First-principles data

## MnSe (I-4m2)
WC results
volume: 23.0 Å³ per atom
lab value: MnSe (P63mc): volume 24.70 Å³/atom (diffraction)

## CaBrCl (P2/m), +2.4% biaxial strain in the (001) plane, other dimensions held
DFT-HSE06 results
computed smallest direct gap: 6.164 eV

## 15R-ZnS (No. 160), -3.6% uniaxial deformation along [11$\bar{2}$0], cell otherwise fixed
Stillinger-Weber (force field) results
energy relative to the unstrained cell: 13.04 meV/atom
uniaxial stress, positive in tension: -7.201 GPa

## TiAlO3 (R3c), +3% uniaxial strain along [1-100]
DFT (LDA) results
net magnetic moment: 0.20 μB per atom

## OsGe (No. 198), +1.6% equibiaxial strain in (111), other strain components zero
DFT-PBEsol results
computed band gap: 0.30 eV

## Mn$_{2}$CoPd (No. 123), uniaxial strain ∥ [001]: -1%
SevenNet-l3i5 (machine-learned potential) results
volume: 13.5 Å³ per atom

## hcp Al (P63/mmc)
DFT-r2SCAN results
elastic Debye temperature: 445.3 K
lab value: Al (Fm-3m): Debye temperature 428 K (low-temperature value)

## LiCr3Mn2O8 (R-3m)
PBE+U results
formation energy: -2.18 eV per atom